| crystal | symmetry | system | experiment | functional | result |
|---|---|---|---|---|---|
| La-Ni-Pb compound LaNi₃Pb₂ | P6/mmm | at 1.5 GPa | - | GGA-PBEsol | density of states within about 0.2 eV of the Fermi level 1.121 states/eV per atom |
| barium zinc molybdenum oxide Ba₂ZnMoO₆ | Fm-3m | -2.25% biaxial strain in the (001) plane | - | HSE06@PBE | calculated band gap 4.0 eV |
| thorium platinum silicide ThPt₂Si₂ | I4/mmm | -2.4% biaxial strain in the (100) plane | - | r²SCAN | lattice constant c 9.668 Å; density 12.85 g/cm³; mean distance to the nearest neighbour 2.543 Å; shortest distance from Th to its first shell of neighbours 3.153 Å; longest distance from Th to its first shell of neighbours 3.289 Å; strain normal to the (100) plane 2.476 % |
| R8 Si | R-3 | - | Si (Fd-3m): volume = 20.02 Å³/atom (diffraction) | GGA-PBEsol | volume 18 Å³/atom |